Calculated properties

Task: estimate the evGW0@r2SCAN result for SiC in P3m1 (+1% biaxial strain in the (11-20) plane).
Answer: theoretical smallest valence-to-conduction band gap at the same k-point 3.986 eV
When unstrained SiC (3C, F-43m) is measured, the smallest direct gap is 6.0 eV (298 K).

Q: What does HSE06 give for Ba2BiTaO6 in C2/m (-1.5% uniaxial strain along [010])?
A: The theoretical smallest valence-to-conduction band gap at the same k-point is 3.482 eV, the elastic strain energy is 1.954 meV atom⁻¹ and the longitudinal stress in uniaxial tension (+) or compression (−) is -2.454 GPa.
Experiment gives Ba2BiTaO6 (R-3) a band gap of 3.2 eV (film, 40 nm, optical absorption).

Task: estimate the DD-r2SCANH result for Ca4Bi2O in I4/mmm, No. 139 (strained +1.2% in shear between [001] and [100]).
Answer: theoretical smallest valence-to-conduction band gap at the same k-point 1.945 eV

Task: estimate the DD-PBE0 result for C6H10Br2HgN2S4 in P-1, No. 2.
Answer: theoretical smallest valence-to-conduction band gap at the same k-point 5.197 eV

Q: What does r²SCAN give for ordered InP0.5As0.5 in Pm, No. 6 (+1.5% (100) biaxial strain)?
A: The theoretical smallest valence-to-conduction band gap at the same k-point is 0.349 eV.

Task: estimate the HSE06 result for B4N3P in Amm2, No. 38.
Answer: theoretical smallest valence-to-conduction band gap at the same k-point 1.449 eV

Q: What does GW (G0W0@PBE) give for wurtzite cadmium sulfide in P6_3mc, No. 186 (starting from the wurtzite structure)?
A: The theoretical smallest valence-to-conduction band gap at the same k-point is 1.963 eV.
In experiments on it, the band gap is 2.4 eV (greenockite).

Task: estimate the CAM-B3LYP result for Li2Nb2Se3S in P3m1, No. 156.
Answer: theoretical smallest valence-to-conduction band gap at the same k-point 3.967 eV